Simulation summary

Cr2OSeI2 [Pmm2, no. 25] by r²SCAN+rVV10 => formation enthalpy -0.97 eV atom⁻¹
Li6SiWO8 [Pm, no. 6] by PET-OMAD-S (machine-learned potential) => isotropic shear modulus μ (Hill approximation) 36.95 GPa, E_Hill 93.05 GPa, ν_VRH 0.259, polycrystalline longitudinal elastic wave velocity vl 5.495 km/s, polycrystalline transverse sound velocity 3.133 km/s, θD from elastic constants 473.1 K
ordered InP0.5As0.5 [P3m1, no. 156] by r²SCAN+rVV10 => calculated band-gap energy 0.49 eV
cubic lead titanate [Pm-3m, no. 221], P = 10 GPa by MACE-MPA-0+D3(BJ) (machine-learned potential) => volume 11.7 Å3/atom [experimental value: PbTiO3 (P4mm) at ambient pressure: volume = 12.67 Å³/atom (158 K, diffraction)]
Heusler FeCo2Si, -1% equibiaxial strain in (001) by GGA-PBEsol => volume 10.7 Å3/atom
YCl [P63mc] by r²SCAN+D3(BJ) => volume 25.9 Å3/atom
ScYO3 [R3c, no. 161] by GGA-PBEsol (remark: doubtful) => effective mass of electrons 1.08 m0
SiGe2C [P-4m2, no. 115] by GFN1-xTB (tight binding) (remark: without LO-TO splitting) => highest optical phonon frequency at Γ 456 cm-1
InSbTe3, free-standing 2D crystal, at the lattice parameters of BiSbTe3 by GGA-PBE => nearest-neighbor distance averaged over all atoms 2.995 Å, z_max − z_min of the atomic positions 7.114 Å, average of the 6 shortest interatomic distances from the In site 3.050 Å
Nb3WNi4Si4 [Pm, no. 6] by GGA-PBEsol => lattice parameter a 6.146 Å, unit-cell edge length b 3.630 Å, cell length c 7.005 Å, theoretical density 8.602 g/cm^3, nearest-neighbor distance averaged over all atoms 2.383 Å, conventional unit cell angle β 90.58 degrees
gallium selenide, free-standing 2D crystal, +1% uniaxial strain along the shortest lattice vector, other dimensions fixed by HSE06@PBE => calculated band-gap energy 2.47 eV
zinc chloride [R-3m, no. 166], P = 0.5 GPa by PBE+D3(BJ) => lattice parameter a 3.543 Å, cell length c 17.23 Å, theoretical density 3.625 g/cm^3, nearest-neighbor distance averaged over all atoms 2.464 Å, minimum distance from Zn to its nearest neighbors 2.464 Å, largest Zn–ligand distance in the first coordination shell 2.464 Å [experimental value: ZnCl2 (phase not stated) at ambient pressure: density = 2.91 g/cm³ (specific gravity)]